Task: estimate the r²SCAN result for Rb2Li2TeSe in Imma.
Answer: volume 29.7 Å³/atom

Task: estimate the PBEsol result for Ba3STe2 in I4/mmm.
Answer: volume 38.7 Å³/atom

Task: estimate the PET-OMAD-S (machine-learned potential) result for MoRu in P4/nmm.
Answer: volume 14.6 Å³/atom

Task: estimate the rev-vdW-DF2 result for Ba3Mg2As4 in C2/m (remark: doubtful: the cell isn't fully relaxed).
Answer: volume 30.3 Å³/atom

Q: What does GFN1-xTB (tight binding) give for Sn2Si7C in R3m (biaxial ε_∥ = +1.5%, (0001) plane)?
A: The volume is 21.7 Å³/atom.

Task: estimate the r²SCAN result for TlSe-type InGaTe2.
Answer: volume 30.9 Å³/atom

Task: estimate the OFR2 result for HfNbSn in I4mm.
Answer: volume 19.9 Å³/atom

Task: estimate the TM result for YPdAs in P6_3mc.
Answer: volume 19.4 Å³/atom

Task: estimate the PET-OMat-S (machine-learned potential) result for Cd2ScGe in P4/mmm.
Answer: volume 20.5 Å³/atom

Q: What does r²SCAN give for V2MoCu in P4/mmm?
A: The volume is 13.4 Å³/atom.

Q: What does HSE06 give for MgIr2Sn2 in P-3m1?
A: The volume is 18.6 Å³/atom.

Task: estimate the r²SCAN result for MgOF in C2/m.
Answer: volume 9.8 Å³/atom

Task: estimate the PBEsol result for MgCdZn2Te4 in Amm2.
Answer: volume 30.7 Å³/atom

Q: What does HSE06 give for CdHgS2 in Cm?
A: The volume is 25.7 Å³/atom.

Q: What does r²SCAN give for Ca4Po3Te in Pm-3m (biaxial ε_∥ = +2.4%, (001) plane)?
A: The volume is 35.7 Å³/atom.

Q: What does LDA give for TaNi2Si3 in P-4m2?
A: The volume is 13.8 Å³/atom.

Task: estimate the vdW-DF-cx result for Sr2TlInBr5Cl in P1.
Answer: volume 36.9 Å³/atom

Q: What does MACE-MPA-0 (machine-learned potential) give for CsRbK2MgAs2 in R3m?
A: The volume is 44.2 Å³/atom.

Q: What does rVV10 give for Ti3GaC in Pm-3m?
A: The volume is 14.6 Å³/atom.

Task: estimate the PBEsol result for L12 Pt3Sn in Pm-3m (-0.5% biaxial strain in the (111) plane).
Answer: volume 16.0 Å³/atom
Experiment gives unstrained Pt3Sn (Pm-3m) a volume of 16.00 Å³/atom (diffraction).

Task: estimate the HSE06 result for Sr4AgAu3P2Sb2 in Imm2.
Answer: volume 25.9 Å³/atom

Q: What does r2SCAN+SOC give for Ta2Pd in I4/mmm?
A: The volume is 16.8 Å³/atom.

Task: estimate the HSE06 result for Ag3Zn in P6_3/mmc.
Answer: volume 16.9 Å³/atom

Q: What does r²SCAN give for Sr2MnZnO2Te2 in Cm?
A: The volume is 23.8 Å³/atom.

Q: What does r²SCAN give for CaIr2Al3 in P4/mmm?
A: The volume is 16.4 Å³/atom.

Task: estimate the vdW-DF3-opt2 result for Zr2TiHfN4 in P3m1.
Answer: volume 11.2 Å³/atom

Task: estimate the r²SCAN result for Au3Zn in I4/mmm.
Answer: volume 16.7 Å³/atom
As measured, Au3Zn (Cmce) has a volume of 16.26 Å³/atom (diffraction).

Task: estimate the PET-MAD-S 1.6 (machine-learned potential) result for ZnAl2O4 spinel in Fd-3m.
Answer: volume 9.4 Å³/atom
In the lab, it shows a volume of 9.44 Å³/atom (diffraction).

Q: What does optB86b-vdW give for CdCN2 in R-3m (uniaxially strained by -1.5% along [11-20])?
A: The volume is 13.2 Å³/atom.
In the lab, unstrained CdCN2 (R-3m) shows a volume of 13.10 Å³/atom (diffraction).

Q: What does HISS give for Ti6Nb2VZn3 in Cmmm (+2.4% biaxial strain in the (001) plane)?
A: The volume is 16.5 Å³/atom.

Task: estimate the r2SCAN+D3(BJ)-ATM result for Ba2SnF8 in C2/m.
Answer: volume 18.2 Å³/atom

Q: What does PBE0-1/3 give for beta-cristobalite AlPO4?
A: The volume is 17.2 Å³/atom.
As measured, AlPO4 (P3221) has a volume of 12.88 Å³/atom (298 K, diffraction).